Computed values

Calculations on a 2D slab of WSSe with r2SCAN meta-GGA (remark: doubtful) yield an electron affinity of 3.46 eV.
With PET-OMat-S (machine-learned potential), we obtain for MnFe₃Co₄B₄ (#38) a volume of 8.8 Å³ per atom.
With r2SCAN meta-GGA, we obtain for the (112̄0) facet of LuAuGe (#186) (4.3 Å slab) a work function of 4.21 eV.
Calculations on the (110) facet of Li₂AgAl (#216) (6.6 Å slab) with GGA-PBEsol yield a work function of 3.78 eV.
Calculations on the (11-20) surface of Hf2TiCN2 (P3m1) (4.7 Å film) with GGA-PBEsol yield a density of states within about 0.2 eV of the Fermi level of 0.480 states/eV per atom.
Calculations on the (112̄0) facet of Si₄C (#160) (7.0 Å slab) with GGA-PBEsol yield a surface energy of 0.98 J/m².
Calculations on MoSiC₂ (#115) with GGA-PBEsol yield a density of states within about 0.4 eV of the Fermi level of 0.632 states/eV per atom, a shear modulus (Hill average) of 65.62 GPa, a Young's modulus (Hill average) of 178.8 GPa, an elastic constant C11 of 337.0 GPa, an elastic constant C12 of 113.6 GPa and an elastic constant C13 of 178.0 GPa.
With r2SCAN meta-GGA, we obtain for the (110) facet of CuIn₄ (#68) (10.9 Å slab) a work function of 4.21 eV.
With DFT-LDA, we obtain for MgCuSe₂ (#31) a density of states within about 0.2 eV of the Fermi level of 0.631 states/eV per atom.
With SevenNet-0 (machine-learned potential), we obtain for Ta₃Nb₂CrN₆ (#143) a highest zone-centre vibration of the computed cell of 624.1 cm⁻¹ and an energy of mixing from TaNbN2 and TaCrN2 in the P-6 structure of 43.14 meV/atom.
Calculations on Fe₇WNi₂ (#38) with GGA-PBEsol yield a density of 10.19 g/cm³, a mean distance to the nearest neighbour of 2.434 Å, a lattice constant a of 3.029 Å, a lattice constant b of 3.847 Å, a lattice constant c of 19.36 Å and a mean distance from Fe to its 8 nearest neighbours of 2.452 Å.
Calculations on HfTi₂Zr₃N₄ (#8) with PET-OMat-S (machine-learned potential) yield a volume of 13.5 Å³ per atom.
Calculations on Al3V3C4O4 (Pm) with GGA-PBE yield a formation energy of -1.01 eV per atom.
Calculations on CrVO4-type iron(III) vanadate with vdW-DF-cx (remark: not the ground state; doubtful: the moment doesn't fit the electron count, so bands are partly filled on this k-mesh) yield a largest spin moment on one atom of 3.946 μB. Experiment gives FeVO4 (P-1) an ordered moment of 4.51 μB (for Fe, the largest of three sites, along the ellipse's major axis, at 2 K, by neutron diffraction).
Calculations on V_Sn× (next to 3 Si and 1 Sn) in SiSn (#166) (supercell of 32 atoms, under silicon-rich conditions) with LAK (remark: doubtful: it includes the strain energy of another functional's geometry) yield a formation energy of 3.75 eV.
Calculations on MgAl2 (Cmcm) with GGA-PBE yield a density of states within about 0.4 eV of the Fermi level of 0.426 states/eV per atom.
With PET-MAD-S 1.6 (machine-learned potential), we obtain for the (101) facet of SrCo₂Ge₂ (#139) (7.5 Å slab) a surface energy of 1.30 J/m².
Calculations on the (100) facet of Hf₃WO₈ (#65) (3.4 Å slab) with PET-OMat-S (machine-learned potential) yield a surface energy of 1.76 J/m².
Calculations on Hᵢ× in aluminum antimonide (#156) (Al-rich chemical potentials, 36 atoms per supercell, biaxial ε_∥ = +0.8% in (0001)) with GGA-PBEsol (remark: doubtful) yield a formation energy of 1.15 eV.
With GGA-PBE, we obtain for B_Si in TaSiC₂ (#160) (substituted fraction x = 1/7) a lattice constant a of 3.195 Å.
Calculations on Br_Se (site 1 of 3) in Pt₂SSe₃ (#156) (substituted fraction x = 1/12) with PBE+D3(BJ) yield a lattice constant a of 3.722 Å, a lattice constant c of 9.729 Å, a mean distance from the doped site to its 3 nearest neighbours of 2.647 Å and a change in volume per atom of 1.802 %.
With r2SCAN meta-GGA, we obtain for Zr_Sc in half-Heusler ScPtSb (substituted fraction x = 1/16) a substitution energy of 1.32 eV.
Calculations on a 2D slab of CuSnO₂ (#99) (thickness 1 layer) with rev-vdW-DF2 (remark: doubtful) yield a density of states within about 0.2 eV of the Fermi level of 0.251 states/eV per atom.
With WC, we obtain for bcc gold a mean Fermi velocity of 14.05 10⁵ m/s.
With PBE+D3(BJ), we obtain for a sheet of ZrSnSSe3 (Cm) (2 layers) a cleavage energy of 0.38 J/m².
Calculations on SnSiS3 (R3c) with WC (remark: doubtful) yield a mean electron effective mass of 0.78 electron masses.
With TPSS, we obtain for the (110) facet of zinc-blende gallium antimonide (#216) (13.2 Å slab) an electron affinity of 4.05 eV. In experiments on it, the electron affinity is 4.06 eV (single crystal, (110) face, photoelectric threshold minus gap).
With GGA-PBEsol, we obtain for ScAlTaNbO8 (Cm) a mean electron effective mass of 1.15 electron masses.
Calculations on S_Si× in orthorhombic silicon disulfide (supercell of 36 atoms, under sulfur-rich conditions) with rev-vdW-DF2 yield a formation energy of 1.56 eV.
Calculations on V_Zr× in Hf₃Zr₂N₅ (#12) (30-atom cell, chemical potentials of the pure elements) with SevenNet-l3i5 (machine-learned potential) yield a formation energy of 2.75 eV.
With PBE+D3(BJ), we obtain for Liᵢ× in rhombohedral antimony(III) selenide (supercell of 35 atoms, under selenium-rich conditions) (remark: doubtful) a formation energy of -1.09 eV.
Calculations on the (101) surface of L10 NiFe (P4/mmm) (8.2 Å film) with revPBE yield a work function of 4.75 eV.